[DFT (PBEsol)] rock-salt MgSe: calculated energy band gap = 1.8 eV; vs observed: MgSe (zinc blende, F-43m): band gap 4.05 eV (300 K)
[LAK] TiPt3Si4 in Pm, at 6 GPa: volume per atom = 15 Å³/atom
[DFT (PBE)] HfSiC2 in P-4m2: formation energy per atom = 0.0 eV atom⁻¹
[r2SCAN meta-GGA] ordered Sn0.5Si0.5O2 in I-4, on the lattice of GeSiO4: calculated energy band gap = 4.0 eV
[DFT-LDA] NiCo2Al2 in P3m1: volume per atom = 12 Å³/atom
[AM05] AuNiSn2 in P-6m2, -2.4% biaxial strain in the (0001) plane: volume per atom = 19 Å³/atom
[PBE+U] BiFeO3 in R3c (remark: not the ground state): maximum local spin moment = 4.453 μB; vs observed: ordered moment 3.9 μB (for Fe, give or take 0.2, including the spin that spreads onto neighbouring oxygen, at 5 K, by inelastic neutron scattering, on a single crystal)
[DFT (PBE)] Ca2TiRuO6 in I4/m, on the lattice of Sr2TiRuO6: net magnetic moment μ = 0.2 μ_B/atom